Simulation summary

Task: estimate the r²SCAN result for the (110) surface of Ti-Ru-Zn compound Ti₃RuZn₂ (P4/mmm) (d_slab = 10.9 Å).
Answer: computed bandgap energy 0.00 eV

Task: estimate the HSEsol result for the (110) surface of W-Cu-Al compound WCu₄Al₃ (P4/mmm) (d_slab = 5.8 Å).
Answer: computed bandgap energy 0.00 eV

Q: What does HSE give for the (110) fluorite neptunium(IV) oxide surface (d_slab = 3.8 Å)?
A: The computed bandgap energy is 2.26 eV.
When NpO2 (Fm-3m) is measured, the band gap is 2.85 eV (film, 295 K, optical absorption).

Task: estimate the mBEEF result for the lithium osmium fluoride LiOsF₆ (R3̄).
Answer: computed bandgap energy 1.81 eV

Q: What does MS-PBEl give for the (001) surface of PdHg (P213) (13.0 Å film)?
A: The computed bandgap energy is 0.00 eV.

Task: estimate the HSE result for the (101̄0) surface of magnesium yttrium copper silicide Mg₃Y₃CuSi₂ (P6̄2m) (d_slab = 6.2 Å).
Answer: computed bandgap energy 0.00 eV

Q: What does HSE give for the cesium rubidium manganese iodide CsRbMnI₆ (F4̄3m)?
A: The computed bandgap energy is 0.00 eV.

Task: estimate the HSE result for the (010) surface of RbKSe5 (Cm) (21.0 Å film).
Answer: computed bandgap energy 1.70 eV